DFT results

- 2H-TaS2: LDA volume 18 Å³/atom; vs experiment: volume = 19.18 Å³/atom (diffraction)
- WCrMn (No. 74): r²SCAN volume 13 Å³/atom
- Sc4Pt3Zn (P4/mmm): PBEsol volume 17 Å³/atom
- TaMo8 (No. 139), +1.5% biaxial strain in the (100) plane: EAM (force field) volume 16 Å³/atom